First-principles data

Task: estimate the PET-OMAD-S (machine-learned potential) result for anti-NiAs-type NbN ((11-20) plane strained biaxially by -2%).
Answer: volume 10 Å³ per atom
Experiment gives unstrained NbN (P63/mmc) a volume of 10.55 Å³/atom (diffraction).

Q: What does GFN1-xTB (tight binding) give for W7Nb (space group No. 115)?
A: The volume is 17 Å³ per atom.

Task: estimate the EAM (force field) result for L12 TaCo3 ((110) plane strained biaxially by +0.75%).
Answer: volume 12 Å³ per atom
As measured, unstrained TaCo3 (Pm-3m) has a volume of 12.36 Å³/atom (diffraction).

Task: estimate the PET-MAD-S 1.6 (machine-learned potential) result for CsCl-type TiRu.
Answer: volume 15 Å³ per atom
As measured, it has a volume of 14.47 Å³/atom (diffraction).

Q: What does DFT (r2SCAN) give for η2-AlCu (space group No. 12)?
A: The volume is 14 Å³ per atom.
Experiment gives it a volume of 14.03 Å³/atom (diffraction).

Task: estimate the DFT (PBE) result for Ti3AlC (space group No. 221) (external pressure of 6 GPa).
Answer: volume 14 Å³ per atom

Task: estimate the PET-OMat-S (machine-learned potential) result for L12 NbZn3.
Answer: volume 15 Å³ per atom
In experiments on it, the volume is 15.22 Å³/atom (diffraction).

Q: What does DFT (PBEsol) give for Ti4PtNi3Si4 (space group Pm)?
A: The volume is 13 Å³ per atom.

Q: What does DFT (PBEsol) give for HfTiV2O8 (space group No. 6) ((001) plane strained biaxially by -3%)?
A: The volume is 16 Å³ per atom.

Task: estimate the MACE-MPA-0 (machine-learned potential) result for MgCNi3 (space group Pm-3m) (-1.6% uniaxial strain along [001]).
Answer: volume 11 Å³ per atom

Q: What does DFT (LDA) give for CeYCo4Si4 (space group No. 12) ((001) plane strained biaxially by +1%)?
A: The volume is 14 Å³ per atom.

Q: What does DFT (PBEsol) give for 4H-SiC (+0.8% strain applied along the [1-100] axis)?
A: The volume is 10 Å³ per atom.
In the lab, unstrained SiC (R3m) shows a volume of 10.33 Å³/atom (diffraction).

Q: What does AM05 give for TaSnO4 (space group No. 65) (external pressure of 3 GPa)?
A: The volume is 13 Å³ per atom.

Q: What does vdW-DF-cx give for Lu2O2Se (space group P-3m1)?
A: The volume is 16 Å³ per atom.

Task: estimate the PET-OMat-S (machine-learned potential) result for Cs2NaBiI6 (space group No. 123) (ordered P4/mmm structure with 33% unlike-atom pairs).
Answer: volume 51 Å³ per atom

Q: What does DFT (r2SCAN) give for ordered Zr0.5Ti0.5O2 (space group No. 51)?
A: The volume is 13 Å³ per atom.

Q: What does CHGNet 0.3.0 (machine-learned potential) give for Ge2BiSbTe5 (space group Cm)?
A: The volume is 32 Å³ per atom.

Task: estimate the PET-OMAD-S (machine-learned potential) result for m-HfO2 (+2% strain applied along the [010] axis).
Answer: volume 11 Å³ per atom
As measured, unstrained HfO2 (P21/c) has a volume of 11.53 Å³/atom (diffraction).

Q: What does optB88-vdW give for BiGaSe2Te (space group No. 160)?
A: The volume is 29 Å³ per atom.

Task: estimate the SevenNet-l3i5+D3(BJ) (machine-learned potential) result for ZnO (space group P63mc).
Answer: volume 12 Å³ per atom

Task: estimate the DFT (r2SCAN) result for ScGa2AlO6 (space group No. 146).
Answer: volume 10 Å³ per atom

Task: estimate the DFT (PBEsol) result for K2SnGeCl6 (space group Pm) (-1.5% biaxial strain in the (100) plane).
Answer: volume 29 Å³ per atom

Task: estimate the PET-OMAD-S+D3(BJ) (machine-learned potential) result for MgCd2ZnS4 (space group No. 82).
Answer: volume 22 Å³ per atom

Task: estimate the MACE-MPA-0 (machine-learned potential) result for 2H-CuInO2 ((0001) plane strained biaxially by -2.4%).
Answer: volume 14 Å³ per atom
In experiments on unstrained CuInO2 (R-3m), the volume is 13.60 Å³/atom (diffraction).